First-principles data

With PBEsol, we obtain for Au4Li3 (space group Immm) a density of states within about 0.2 eV of the Fermi level of 0.245 states/eV per atom, a shear modulus (Hill average) of 33.25 GPa, a Young's modulus (Hill average) of 87.84 GPa, a Poisson's ratio (Hill average) of 0.321, a longitudinal speed of sound in a polycrystal of 3.156 km/s and a transverse speed of sound in a polycrystal of 1.621 km/s. Calculations on pyrite-type GeN2 (space group Pa-3) with PBEsol+D3(BJ) yield a mean electron effective mass of 0.50 m_e. Calculations on HfO6RuSr2 (space group C2/m) (at 10 GPa) with vdW-DF2 yield a volume of 13.0 Å³/atom. Calculations on C4H8I4Sn (space group P-42_1c) with r2SCAN+D3(BJ)-ATM yield a volume of 18.8 Å³/atom. As measured, it has a volume of 19.25 Å³/atom (298 K, diffraction). With HSE06, we obtain for α-BiFeO3 (+1% (11-20) biaxial strain) a net magnetic moment of 0.00 μB/atom. Experimentally, BiFeO3 (perovskite) has a saturation moment per atom of 0.01 μB (in a saturating field, 5 K, weak ferromagnetism of canted antiferromagnet, epitaxial film, SQUID magnetometry). With PBEsol, we obtain for ordered Al0.5In0.5Se (space group R3m) a formation energy of -0.61 eV/atom. Calculations on Ba2BiLuO6 (space group C2/m) with LDA (remark: doubtful) yield a hole mass (harmonic mean over directions) of 1.064 m_e. Calculations on PdGa5 (space group I4/mcm) (+6.75% shear strain between [110] and [001]) with r2SCAN yield a density of states within about 0.4 eV of the Fermi level of 0.249 states/eV per atom, an energy relative to the unstrained cell of 8.419 meV/atom and a shear stress of 2.323 GPa. Calculations on Cs2CdPbO4 (space group P1) with PBEsol yield a volume of 17.7 Å³/atom. With HSE06, we obtain for HfSnTe4 (space group Cmc21) a computed smallest direct gap of 0.675 eV. With r2SCAN, we obtain for GeMo3Nb3Pb (space group R3) (uniaxially strained by +3% along [0001], zero transverse strain) a mean distance to the nearest neighbour of 2.609 Å, a shortest distance from Ge to its first shell of neighbours of 2.859 Å and a longest distance from Ge to its first shell of neighbours of 2.916 Å. Calculations on C6H6In2F2O4 (space group P-1) (at 1 GPa) with r2SCAN+D3(BJ)-ATM yield a mean electron effective mass of 0.93 m_e.